First-principles data

We ran MACE-MPA-0 (machine-learned potential) on In2Al5 in R-3m and found that its formation energy is 0.1 eV atom⁻¹. We ran rev-vdW-DF2 on Mn8Ru4SiGe3 in P-43m (remark: doubtful: the average over energy may be far from the value at the Fermi level itself, and can even change the other way) and found that its spin polarization near the Fermi level is 72.04 %. When the (001) surface plane of rock salt yttrium nitride in Fm3̄m, No. 225 (7.4 Å thin film) is calculated with PBE, the IP is 3.2 eV. When an ultrathin sheet of 2H-tungsten ditelluride (layer count 4) is calculated with rev-vdW-DF2, the cleavage energy is 0.4 J/m^2. When a sheet of InGaS2 is calculated with PBE+D3 (remark: doubtful), the electron affinity is 4.4 eV. We ran PBE+U on the (0001) surface of Li2MnO2 in P-3m1 (10.5 Å film) and found that its net magnetic moment μ is 1.0 μB/atom. When a Cs-for-Rb substitution (Cs_{Rb}) in RbMo₃Te₃ in P6₃/m, No. 176 (1/4 substitution) is calculated with PBEsol, the energy of substitution is -0.1 eV. We ran PET-OMat-S (machine-learned potential) on the (010) surface plane of CrB-type ZrNi (20.0 Å thin film) and found that its γ_surf is 1.3 J/m^2. When an ultrathin sheet of PtTeSe is calculated with PBEsol, the a is 3.840 Å, the mean nearest-neighbour distance is 2.578 Å, the vertical height h between the lowest and highest atoms is 2.671 Å and the average bond length from Te to its 3 closest atoms is 2.621 Å. When the (010) surface of InGaAlAs3 in Imm2 (8.3 Å film) is calculated with r2SCAN+D3(BJ), the IP is 5.2 eV. When a neutral Si vacancy defect (Vac_{Si}) in HfPdSi in Pnma, No. 62 (24-atom simulation cell) is calculated with PBE, the average outward breathing displacement of the defect's nearest neighbours is -0.050 Å and the maximum displacement of a host atom from its unrelaxed position is 0.125 Å. We ran HSE03 on an ultrathin sheet of MgSn₅O₆ in Cm, No. 8 (layer count 2) (remark: doubtful) and found that its electron affinity is 3.1 eV. When a neutral Tl-on-Ga antisite defect (Tl_{Ga}) in a sheet of TlGaSSe (36-atom simulation cell) is calculated with PBE (remark: doubtful), the IP is 5.5 eV. We ran LDA on neutral interstitial N (Nᵢ) in Ge₂SiN₄ in Cc, No. 9 (pure-element reservoirs, 28-atom supercell) (remark: doubtful: it includes the strain energy of another functional's geometry) and found that its defect formation enthalpy ΔHf is 2.6 eV. We ran PBE on a neutral Sb vacancy (next to 6 Au and 3 Cu) in AuCuSb in Pmm2 (24-atom cell, from the pure elements) (remark: doubtful: it includes the strain energy of another functional's geometry) and found that its defect formation enthalpy ΔHf is 0.5 eV. When a neutral Cr vacancy defect (Vac_{Cr}) in Mo₃CrN₄ in P6̄m2, No. 187 (pure-element reservoirs, 32-atom supercell) is calculated with PBEsol, the defect formation enthalpy ΔHf is 1.9 eV. When Hf3S4Se2 in C2/m is calculated with LDA, the computed energy band gap is 0.4 eV. We ran LDA on Ag₃ClF₂ in I4/mmm, No. 139 (remark: doubtful: it includes the strain energy of another functional's geometry) and found that its energy of mixing ΔE_mix (reference states: AgF and AgCl, both in space group Fm3̄m) is -2.886 meV/atom. We ran PBE on MgCdS2 in P3m1 and found that its average volume per atom is 24 Å^3/atom. We ran GLLB-SC on SnS in Pnma and found that its computed energy band gap is 1.1 eV. Measurements on SnS (Pnma) find a band gap of 1.09 eV (orthorhombic (GeS-type, Pnma), single crystal, 300 K, optical absorption). We ran PBEsol on a neutral Al-on-In antisite (site 2 of 3) in In3GaAl2N6 in P3m1 (36-atom cell, from the pure elements) and found that its defect formation enthalpy ΔHf is -3.2 eV. When a Ge-for-Al substitution (Ge_{Al}) (5-fold site) in SrAl₄ in I4/mmm, No. 139 (5% Ge substitution) is calculated with PBEsol, the DOS within ~0.4 eV of EF is 0.321 states/eV per atom. We ran PBE0@PBE on the (010) surface plane of SnGeN₂ in Ima2, No. 46 (11.7 Å thin film) and found that its IP is 5.1 eV. When an ultrathin sheet of Sb₂Se₂Te in R3̄m, No. 166 (layer count 3) is calculated with HSEsol, the electron affinity is 4.8 eV.